Calculated properties

body-centered tetragonal In | WC | density of states within about 0.2 eV of the Fermi level 0.469 states/eV per atom | mean Fermi velocity 14.83 10⁵ m/s
CdZnSnO₄ (No. 51), +0.8% biaxial strain in the (001) plane | GGA-PBE | lattice constant a 6.318 Å | lattice constant b 3.333 Å | lattice constant c 8.990 Å | density 6.324 g/cm³ | mean distance to the nearest neighbour 2.065 Å | shortest distance from Sn to its first shell of neighbours 2.003 Å
AuAlCr₄S₈ (No. 216), spins alternating (001) planes | GGA-PBE | magnetic moment 0.0 μB per atom
SnGeBi₄Te₈, 2D form | HSEsol (remark: doubtful) | electron affinity 4.9 eV
Li3SrInTe4 (P-43m) | GGA-PBE | density 3.925 g/cm³ | mean distance to the nearest neighbour 2.898 Å | lattice constant a 6.771 Å | mean distance from the In site to its 4 nearest neighbours 2.830 Å
LiLaCrO₄ (No. 129) | PBE+U | formation energy -2.8 eV per atom
InGaAlP₃ (No. 156), +1% biaxial strain in the (10-10) plane | PET-OMat-S (machine-learned potential) | energy relative to the unstrained cell 2.024 meV/atom | mean in-plane stress, positive in tension 1.418 GPa
HfCl₃ (No. 193), at 2 GPa | r2SCAN+D3(BJ) (remark: doubtful) | density of states within about 0.2 eV of the Fermi level 0.300 states/eV per atom
HfNi₂Si₂ (No. 139), +2% biaxial strain in the (001) plane | GGA-PBEsol | strain normal to the (001) plane -2.095 %
CuFeP (No. 189), at 2 GPa | vdW-DF | magnetic moment 0.6 μB per atom
Ga₄PAs₂Sb (No. 156) | GGA-PBEsol (remark: without LO-TO splitting) | highest zone-center phonon 346 cm⁻¹
ordered HfSi₀.₅Ge₀.₅ (No. 47) | GGA-PBE | density 10.30 g/cm³ | mean distance to the nearest neighbour 2.733 Å | lattice constant a 3.799 Å | lattice constant b 3.931 Å | lattice constant c 4.941 Å | mean distance from the Hf site to its 12 nearest neighbours 3.002 Å
w-BN (P63mc), +3% biaxial strain in the (0001) plane | PBE0@PBE | theoretical smallest direct gap 10.14 eV; vs experiment: BN (hexagonal (layered), P63/mmc): smallest direct gap 6.42 eV (film, 300 K, photocurrent excitation spectroscopy)
NbNi₃ (No. 59), +1.2% biaxial strain in the (010) plane | GGA-PBEsol | theoretical band gap 0.0 eV
KScTi₂O₆ (No. 38) | rVV10 | theoretical smallest direct gap 3.033 eV
orthorhombic BaI₂ (No. 62), +0.75% uniaxial strain along [100] | PBE0 | theoretical band gap 5.2 eV